Ga7P5As2 (R3m) by PET-OMat-S (machine-learned potential) -> bulk modulus B 71 GPa
Zn₂Sn₂Sb₃P (C2, No. 5) by PET-OMAD-S (machine-learned potential) -> polycrystalline shear modulus in the Voigt-Reuss-Hill approximation 22.82 GPa, E_VRH 59.42 GPa, ω_max(Γ) of the simulation cell 320.0 cm-1, ΔE_mix vs. I4̄2d ZnSnP₂ and I4̄2d ZnSnSb₂ 16.11 meV atom⁻¹, ν (Hill average) 0.302, polycrystalline P-wave velocity 3.796 km/s
Zr2Pd4HgAu (Cmmm) by PET-OMAD-S (machine-learned potential) -> heat of formation -0.68 eV per atom
ScS₂ (C2/m, No. 12) by GGA-PBEsol -> frequency of the lowest Γ-point optical mode (negative values denote imaginary frequencies) 109.5 cm-1, ⟨ε_∞⟩ 9.461, directionally averaged long-wavelength refractive index 3.076
TiWS₂Te₂ (P6̄m2, No. 187), uniaxial strain ε = +1% along [112̄0] by rVV10 (remark: doubtful: the cells may be in different spin or electronic states, so their differences needn't come from the stated change) -> net spin moment 0.02 μ_B/atom
Sr₂Nb₂Se₇ (Cmc2₁, No. 36) by r²SCAN50 -> theoretical minimum direct band gap 2.264 eV
CsK₃H₄ (I4/mmm, No. 139) by TASK -> effective mass of electrons 0.61 m₀
ScPt₂In (Cmcm, No. 63) by mBEEF (remark: doubtful: it includes the strain energy of another functional's geometry) -> heat of formation -1.01 eV per atom
La₆MnZnN₂ (I4/mmm, No. 139) by HSE06 -> theoretical bandgap 0.00 eV
Ba₅SSe₄ (Immm, No. 71), uniaxial strain ε = +1.6% along [010] by HSE06 -> theoretical bandgap 2.87 eV
TiPdGe (P6̄2m, No. 189), ε_biax = +3.6% in the (0001) plane by r²SCAN -> lattice strain perpendicular to the (0001) planes -4.979 %
perovskite bismuth indate (Pna2₁, No. 33), ε_biax = +1% in the (010) plane by GGA-PBEsol -> theoretical minimum direct band gap 2.968 eV
AgPN₂ (I4̄2d, No. 122) by r²SCAN+D3(BJ)-ATM -> mean atomic volume 10.9 Å³ per atom
HgCu₄ (I4/m, No. 87) by WC -> mean atomic volume 13.1 Å³ per atom
Zr₃Ti₃Te₄ (Amm2, No. 38), uniaxial strain ε = +1% along [100] by rVV10 (remark: without LO-TO splitting) -> highest phonon wavenumber at q = 0 (without LO–TO splitting) 235 cm-1
PtPdSe₄ (P2₁/c, No. 14), ε_biax = +1.5% in the (001) plane by r²SCAN+rVV10 -> frequency of the lowest Γ-point optical mode (negative values denote imaginary frequencies) 13.00 cm-1
Ag₅Pd (P6̄2m, No. 189) by GGA-PBEsol -> heat of formation -0.03 eV per atom
Ni3Sn-type Ti₃In by LDA -> heat of formation -0.21 eV per atom
BaPdZn₃ (I4mm, No. 107) by r²SCAN+SOC -> mean atomic volume 21.4 Å³ per atom
SrPdNi (Imma, No. 74) by SevenNet-0 (machine-learned potential) -> heat of formation -0.30 eV per atom
Al5P4As (I-4) by GGA-PBEsol -> frequency of the lowest Γ-point optical mode (negative values denote imaginary frequencies) 133.7 cm-1, Tr(κ_L)/3 at 300 K 38.18 W/(m·K), lattice thermal conductivity perpendicular to the c axis at 300 K 38.20 W/(m·K), c-axis component of the lattice thermal conductivity tensor at 300 K 38.12 W/(m·K), Tr(κ_L)/3 at 300 K with zero isotopic mass variance 38.18 W/(m·K), ⟨ε_∞⟩ 8.565
BeHgMg₂S₄ (R3m, No. 160) by GGA-PBEsol -> mean atomic volume 21.0 Å³ per atom
Sr₂CaMoO₆ (C2/m, No. 12) by HSE06 -> theoretical minimum direct band gap 3.791 eV; vs observed: Sr2CaMoO6 (P21/c): optical gap 2.7 eV (at room temperature, from the onset of optical absorption)
SrCaAl4Pt2Pb2 (Amm2) by SevenNet-0 (machine-learned potential) (remark: doubtful: it relaxed to a cell whose proportions differ from the given one's by over 8%) -> bulk modulus B 43 GPa